Co2In2SnSb (R3m, no. 160) by DFT-PBEsol → formation energy per atom -0.04 eV per atom
hexagonal GaP, external pressure of 2 GPa by DFT (LDA) → average volume per atom 19.7 Å3/atom [lab value: GaP (F-43m) at ambient pressure: volume = 20.24 Å³/atom (diffraction)]